Formula	Symmetry	System	Functional	Remark	Result	experiment
LiTb6Mg22	R3m, rhombohedral	interstitial hydrogen (H_i)	r²SCAN	4f moments left out	binding energy of one added H atom 1.00 eV; volume that one added H atom takes up 0.3 Å³; change of the cell's net moment with one H atom added 0.00 μB	-
Pb2HfO6	Pbcn, orthorhombic	neutral vacant oxygen site (Va_O), oxygen-rich environment	r²SCAN	-	defect formation energy 2.1 eV	-
CuTaO3	Pnma, orthorhombic	-	r²SCAN	-	volume 11 Å³ per atom	-
KSc3Hf2N6	P-3m1, trigonal	-	r²SCAN	-	calculated least direct gap 1.93 eV	-
PbHfO3	Pbam, orthorhombic	-	DD-r2SCANH with spin-orbit coupling	-	calculated band gap 4.1 eV	band gap = 3.4 eV (perovskite, optical measurement)
(0001) AlSbSi2As8Te6 surface	R3, rhombohedral	-	r2SCAN+rVV10	perhaps lowered by a distortion	surface energy 1.5 J/m²	-
PdCu3Sb2	P4mm, tetragonal	-	r²SCAN	-	energy of formation -0.1 eV per atom	-
PdSnTe	Pbca	-	r²SCAN	-	net moment 0.0 μB per atom	-
Mg4In4SiTe12	C2	-	r2SCAN+rVV10	-	volume 35 Å³ per atom	-
Na4LiCu5O6F2	P2_1/m, monoclinic	-	r2SCAN+U	-	density 4.47 g/cm³; energy above competing phases 41 meV/atom; states at Fermi level 0.10 per eV per atom	-
H3P5O9	P-1, triclinic	non-spin-polarized	r²SCAN	-	calculated least direct gap 4.51 eV	-
Pt15TcS16	I-4	-	r²SCAN	-	net moment 0.0 μB per atom	-
CdZnSn2O6	Pmc2_1, orthorhombic	-	r²SCAN	-	shear modulus 79 GPa; Young's modulus 207 GPa	-
(0001) Pt2Cu surface	P-3m1, trigonal	slab: large	r²SCAN	-	adsorption energy of H by r2SCAN -0.38 eV; adsorption energy of OOH by r2SCAN 4.30 eV; adsorption energy of H less that of OOH by r2SCAN -4.69 eV	-
HfI2Cl2	P2/c, monoclinic	-	r2SCAN+rVV10	-	shear modulus 8 GPa; Young's modulus 19 GPa	-
Ag2CuPSe4	I-4	neutral Cu vacancy, Cu-rich	r²SCAN	-	defect formation energy 0.2 eV	-
NiGaSn	Cmce, orthorhombic	-	r²SCAN	-	shear modulus 54 GPa; Young's modulus 139 GPa	-
Rb4U5O15	P4/mmm, tetragonal	-	HSE06	-	calculated band gap 3.0 eV	-
AuCu3-type GdSn3	-	-	r²SCAN	-	volume 26 Å³ per atom	volume = 25.46 Å³/atom (diffraction)
Pd2GaSn3	R-3m, rhombohedral	-	r²SCAN	-	volume 21 Å³ per atom	-
BaCu4Si	P-6m2, hexagonal	-	r²SCAN	-	bulk modulus 86 GPa	-
La2SiO5	P21/c	(10-1) surface, against: GaAs	band alignment (HSE06, as a correction to r2SCAN)	-	barrier for electrons from GaAs by HSE06 3.24 eV; barrier for holes from GaAs by HSE06 1.61 eV; limiting barrier from GaAs by HSE06 at the most stable face 1.61 eV	-
(100) Ni5Cu2Zn6 surface	I-43m, cubic	non-spin-polarized	r²SCAN	-	surface energy 1.6 J/m²	-
Tl2CuVSe4	C2	-	r2SCAN+rVV10	-	bulk modulus 28 GPa	-